TaP (space group I4$_{1}$md, no. 109), (1 0 0)-oriented surface, film thickness 5.0 Å by HSE => theoretical band gap 0.00 eV [lab value: bulk TaP (I41md): band gap 0 eV (metallic, no gap)]
Cr$_{3}$TeSe$_{8}$ (space group P-3m1, no. 164) by HSE => theoretical band gap 0.00 eV
Mo$_{2}$As$_{2}$P (space group Imm2, no. 44) by r²SCAN+D3(BJ)-ATM => theoretical band gap 0.00 eV
Sc$_{2}$CoGa, film with its surfaces parallel to the (110) planes, film thickness ~9 Å by HSEsol (remark: not the ground state) => theoretical band gap 0.00 eV
Pt$_{7}$Au$_{2}$ (space group P-31m, no. 162) by WC => theoretical band gap 0.00 eV
CaSnF$_{6}$ (space group Fm-3m, no. 225), (0 0 1)-oriented surface, film thickness 12.7 Å by HSE12s => theoretical band gap 7.95 eV
HfZrV$_{2}$C$_{3}$N (space group P2/m, no. 10) by OFR2 => theoretical band gap 0.00 eV
C (space group P6/mmm), sheet, 2 layers by GGA-PBEsol => theoretical band gap 0.00 eV [lab value: C (graphene): band gap 0.0 eV (monolayer, large-area graphene, zero-gap)]
Cu$_{4}$MoW$_{3}$O$_{14}$ (space group P1, no. 1) by GGA-PBEsol => theoretical band gap 0.55 eV
BaMgAu (space group P4/nmm), (101) surface, 7.9 Å film by HSE => theoretical band gap 0.00 eV
MoRuGe (space group P-6m2, no. 187), (11-20)-oriented surface, film thickness 10.5 Å by HSEsol+SOC => theoretical band gap 0.00 eV
YMoN$_{3}$ (space group P2$_{1}$/m, no. 11) by HSE => theoretical band gap 2.27 eV
β-NaGaO$_{2}$, (0 1 0)-oriented surface, film thickness 3.6 Å by r²SCAN+rVV10 => theoretical band gap 2.68 eV
Mn$_{2}$Fe (space group C2/c, no. 15) by GGA-PBEsol => theoretical band gap 0.00 eV
Nb4AlB (space group P4/mcc), (101) surface, 7.7 Å film by GGA-PBEsol => theoretical band gap 0.00 eV
ZrTi$_{2}$MoGe$_{8}$ (space group C222, no. 21) by r²SCAN => theoretical band gap 0.00 eV